crystal	symmetry	case	functional	remark	result	experiment
VW(210) slab	Fd-3m, #227	-	r²SCAN	-	surface energy 3.5 J/m²	-
Ba3SiTe5	P4/ncc, #130	-	SCAN	-	energy of formation -1.3 eV per atom	-
MgIn4ON4	Pmc21, #26	-	HSE06	-	calculated band gap 0.9 eV	-
Ir(HF2)3	Im-3, #204	-	r2SCAN+rVV10	-	energy of formation -1.5 eV per atom	-
RhTaO4	Pna21	-	HSE06	-	calculated least direct gap 2.98 eV; calculated band gap with spin-orbit coupling 2.91 eV	-
TlBiTiO4(100) slab	P21/c, #14	against: CdTe	HSE06, as a correction to r2SCAN	-	ionisation energy by HSE06 5.32 eV; electron affinity by HSE06 1.68 eV	-
RbKCaSnO4(100) slab	I-4, #82	-	r²SCAN	on (100), next to K, O and Rb	barrier to splitting gaseous H2 in r2SCAN 0.12 eV; barrier to splitting adsorbed H2 in r2SCAN 0.31 eV; transition-state energy for splitting H2 in r2SCAN 0.12 eV	-
Hf4Ta2Mo4Pb3	P4/mmm	-	r²SCAN	-	shear modulus 31 GPa; Young's modulus 84 GPa	-
ScPtGe(101) slab	Pnma, #62	-	RPBE	-	adsorption energy of H by RPBE -0.27 eV; adsorption energy of CH3 by RPBE 0.73 eV; adsorption energy of H less that of CH3 by RPBE -0.99 eV	-
CuAt	F-43m, #216	-	r2SCAN+rVV10	-	net moment 0.0 μB per atom	-
BaLa2O2	I4/mmm	-	r2SCAN+rVV10	-	net moment 0.0 μB per atom	-
epsilon-FeSi	P213	-	r²SCAN	-	shear modulus 134 GPa; Young's modulus 328 GPa	shear modulus = 116.5 GPa (ultrasonic interferometry with synchrotron X-rays), Young's modulus = 312 GPa (polycrystal, 273 K, flexural resonance)
RhTi3V4S14	P3	(0001) surface	r²SCAN	on the Rh side of (0001), with the saddle 0.06 eV below the gas	barrier to splitting gaseous H2 in r2SCAN 0 eV	-
Sc8Hf6N9	R3m	-	r²SCAN	-	density 8.09 g/cm³; energy above competing phases 42 meV/atom; cohesive energy 6.61 eV/atom; states at Fermi level 0.30 per eV per atom	-
CsLa5Al2N2	P4/mmm	-	r²SCAN	-	volume 28 Å³ per atom	-
La3Zn3As3N2	Pmmn, #59	-	r2SCAN+rVV10	-	volume 20 Å³ per atom	-
NbRh	Pmma, #51	-	r²SCAN	-	mean energy of a set of vacancies 2.03 eV	-
SrCa2SiO5	I4/mcm, #140	-	GGA-PBEsol	-	shear modulus 66 GPa; Young's modulus 163 GPa	-
MgGaAlO4	Imma	-	r²SCAN	-	shear modulus 96 GPa; Young's modulus 246 GPa	-
Co3Ni2Ir	Amm2, #38	-	r²SCAN	-	net moment 1.3 μB per atom	-
LaInS2	P63/mmc	-	r2SCAN+rVV10	-	energy of formation -1.6 eV per atom	-
ScGaN2	Pna21	-	r²SCAN	-	shear modulus 60 GPa; Young's modulus 160 GPa	-
Ca4Ta2O9	P3c1	(11-20) surface	r²SCAN	a learned potential puts a cut that couldn't be used 0.18 J/m² lower	semilocal ionisation energy 6.21 eV; semilocal electron affinity 1.69 eV	-
LaPtAuSn2	P21/m	-	r²SCAN	-	net moment 0.0 μB per atom	-
Sr2CaF6	P3112, #151	-	HSE06	-	calculated least direct gap 9.26 eV	-
PON	I212121	-	mBJ	-	calculated excess of the least direct gap over the band gap in mBJ 0.43 eV	-
magnesium sesquicarbide (Mg2C3)	Pnnm, #58	-	HSE06	-	calculated band gap 2.4 eV	-
Rb2Ba4Nb11O22	I4/mmm, #139	-	r²SCAN	-	energy of formation -2.8 eV per atom	-
CaPb2MgO6	Pmn21	-	r²SCAN	-	density 7.42 g/cm³; energy above competing phases 83 meV/atom; cohesive energy 4.44 eV/atom	-
Cr2Zr2TiO12	Pbcn, #60	-	HSE06	-	calculated least direct gap 3.33 eV	-
Rb2Mg2SbAs	P4mm, #99	-	r²SCAN	-	net moment 0.0 μB per atom	-
NbCoSn half-Heusler	-	-	r²SCAN	-	volume 17 Å³ per atom	volume = 17.57 Å³/atom (diffraction)